SrTlO6I (P312); PBEsol+D3 (remark: without LO-TO splitting); top zone-centre optical mode: 635 1/cm
Zn2BiSbO6 (R-3, No. 148); r2SCAN+D3(BJ) (remark: without LO-TO splitting); top zone-centre optical mode: 668 1/cm
Cs3TeO4F (P-43m); r²SCAN (remark: without LO-TO splitting); top zone-centre optical mode: 792 1/cm
GaAl2As3 (P3m1, No. 156), biaxial ε∥ = +1%, (10-10) plane; r²SCAN (remark: without LO-TO splitting); top zone-centre optical mode: 372 1/cm
Nb3Te2 (I4/mmm, No. 139), biaxial ε∥ = -2%, (001) plane; r2SCAN+D3(BJ) (remark: without LO-TO splitting); top zone-centre optical mode: 269 1/cm
TiZn2Ga (P4/mmm, No. 123); PET-OMat-S (machine-learned potential) (remark: without LO-TO splitting); top zone-centre optical mode: 265 1/cm
AuCuF6 (R-3, No. 148); LDA (remark: doubtful: it relaxed to a cell whose proportions differ from the given one's by over 8%; without LO-TO splitting); top zone-centre optical mode: 542 1/cm
Ge3N2O3 (Cmcm); Hartree-Fock+SOC (remark: doubtful: it relaxed to a cell whose proportions differ from the given one's by over 8%; without LO-TO splitting); top zone-centre optical mode: 1124 1/cm
Rb2MgCdAs2 (P-4m2, No. 115); LDA (remark: without LO-TO splitting); top zone-centre optical mode: 268 1/cm
TaNbP2O10 (Amm2, No. 38); SevenNet-0 (machine-learned potential) (remark: without LO-TO splitting); top zone-centre optical mode: 1026 1/cm
CaHOF (R3m), +1.6% biaxial strain in the (0001) plane, other dimensions held; vdW-DF3-opt2 (remark: without LO-TO splitting); top zone-centre optical mode: 3490 1/cm
zincblende gallium nitride, (110) in-plane biaxial strain of +2.4%, no out-of-plane cell relaxation; PBEsol+D3(BJ) (remark: without LO-TO splitting); top zone-centre optical mode: 519 1/cm [observed: unstrained GaN (F-43m): highest zone-centre phonon 552 cm⁻¹]